DFT results

W3Ru3AlSi2 (space group P-62m), at 4 GPa | DFT-PBE | DOS at the Fermi level 0.739 states/eV per atom
NbTa3S7Se (space group P3m1) | DFT-r2SCAN (remark: doubtful) | average DOS within approximately ±0.4 eV of the Fermi level 0.628 states/eV per atom
Pb3STe2 (space group I4/mmm), I4mm configuration | r2SCAN+rVV10 (remark: doubtful: it includes the strain energy of another functional's geometry) | ΔE relative to the I4/mmm configuration 0.013 meV atom⁻¹
ordered HgTe0.5S0.5 (space group R-3m) | DFT-PBE | θ_D^el 136.9 K
WMoSTe3 (space group P3m1), -2% uniaxial strain along [11-20] | DFT (LDA) (remark: doubtful) | hole effective mass (harmonic mean over directions) 1.295 mₑ
NbTaAl6 (space group C2/m) | DFT-PBE | formation energy per atom -0.38 eV atom⁻¹
SrNaP (space group P-62m), -1% (0001) biaxial strain | DFT-PBE | volume 25.3 Å^3/atom
Ga2InSc2N5 (space group R3m) | DFT-r2SCAN | formation energy per atom -0.91 eV atom⁻¹
CaF2 (space group Fm-3m), -1.5% uniaxial strain along [110] | PBE+D3(BJ) | lowest zone-center optical phonon frequency (negative if imaginary) 239.4 cm-1
spinel NbZnLiO4, +1.6% uniaxial deformation along [001] | PET-OMAD-S (machine-learned potential) | volume 11.0 Å^3/atom [measured: unstrained NbZnLiO4 (P4322): volume = 11.09 Å³/atom (diffraction)]
Mg6AuAg (space group I4/mmm) | PBE+D4 (remark: doubtful: it includes the strain energy of another functional's geometry) | relative energy vs. the P4/mmm ordering with 33% heteroatomic pairs 2.816 meV atom⁻¹
SiCO4 (space group Cc) | SevenNet-l3i5 (machine-learned potential) | G_H 47.14 GPa | Hill Young's modulus E_H 104.7 GPa | VRH Poisson's ratio 0.110 | v_L (polycrystal) 6.412 km s⁻¹ | polycrystalline transverse sound velocity 4.244 km s⁻¹ | θ_D^el 621.5 K
Ge, two-dimensional crystal | DFT-PBE | average DOS within approximately ±0.2 eV of the Fermi level 0.188 states/eV per atom
Li2SbNbO6 (space group R-3) | DFT-PBEsol (remark: without LO-TO splitting) | ω_max(Γ) 823 cm-1
AlB2-type NbB2, -2% uniaxial deformation along [0001] | DFT-PBEsol (remark: without LO-TO splitting) | ω_max(Γ) 791 cm-1
ordered BaSe0.5S0.5 (space group P4/mmm), +3.6% (001) biaxial strain | rev-vdW-DF2 | volume 36.6 Å^3/atom